{"formula": "monoclinic Li5Cr2RuO8", "sg": "C2", "xc": "r2SCAN meta-GGA", "net magnetic moment μ [μB/atom]": 0.00}
{"formula": "hexagonal NaFeO2", "sg": "P6_3mc", "measured": "NaFeO2 (R-3m): saturation moment per atom 1.25 μB (in a saturating field, pulsed-field magnetization to 25 T)", "xc": "r²SCAN+U", "net magnetic moment μ [μB/atom]": 0.00}